DFT results

aluminum silver telluride AlAgTe2 (P-421m) by LAK => calculated band gap 0.00 eV [experiment: AlAgTe2 (chalcopyrite, I-42d): band gap 2.2 eV]
ordered W0.75Mo0.25S2 (Pmm2), +0.8% (010) biaxial strain by rev-vdW-DF2 => calculated band gap 0.78 eV [experiment: W0.75Mo0.25S2 (alloy, P63/mmc): optical gap 1.9 eV (1 layer, reflectance contrast at room temperature)]